formula	symmetry	functional	remark	result	measured
FeSb3(PO4)6	R3	HSE06	-	theoretical least direct gap 4.76 eV; theoretical band gap with spin-orbit coupling 4.59 eV	-
triclinic C$_{13}$H$_{12}$Cl$_2$O$_6$Zn	P-1	HSE06	-	theoretical least direct gap 3.43 eV; theoretical band gap with spin-orbit coupling 3.38 eV	-
orthorhombic YCeLiS$_4$	Imma	HSE06	-	theoretical least direct gap 2.32 eV; theoretical band gap with spin-orbit coupling 2.20 eV	-
monoclinic ScK$_3$Te$_3$	C2/m	HSE06	-	theoretical least direct gap 2.59 eV; theoretical band gap with spin-orbit coupling 2.49 eV; theoretical least direct gap with spin-orbit coupling 2.51 eV	-
PmRhH6	R-3m	HSE06	4f levels left out	theoretical least direct gap 3.17 eV	-
monoclinic Ba$_2$ReO$_6$H	Cm	HSE06	-	theoretical least direct gap 4.01 eV; theoretical band gap with spin-orbit coupling 3.87 eV; theoretical least direct gap with spin-orbit coupling 3.97 eV	-
rhombohedral ZnSrO$_2$	R-3m	HSE06	-	theoretical least direct gap 4.50 eV; theoretical band gap with spin-orbit coupling 3.84 eV	ZnSrO2 (Pnma): band gap = 3.95 eV (nanostructure, optical absorption edge)
monoclinic PaMg$_2$Na$_3$Te$_6$	C2/m	HSE06	-	theoretical least direct gap 2.14 eV; theoretical band gap with spin-orbit coupling 1.83 eV; theoretical least direct gap with spin-orbit coupling 1.87 eV	-
monoclinic ZrHfMg$_2$N$_4$	P2/m	HSE06	-	theoretical least direct gap 2.10 eV; theoretical band gap with spin-orbit coupling 2.05 eV; theoretical least direct gap with spin-orbit coupling 2.06 eV	-
zinc-blende InP	F-43m	HSE06	-	theoretical least direct gap 1.42 eV; theoretical band gap with spin-orbit coupling 1.39 eV	band gap = 1.35 eV (300 K)
monoclinic YKRb$_2$Cl$_6$	P2$_1$/c	HSE06	-	theoretical least direct gap 6.93 eV; theoretical band gap with spin-orbit coupling 6.86 eV	-
orthorhombic VMg$_2$BiO$_6$	Pnma	HSE06	-	theoretical least direct gap 4.61 eV; theoretical band gap with spin-orbit coupling 4.31 eV; theoretical least direct gap with spin-orbit coupling 4.31 eV	-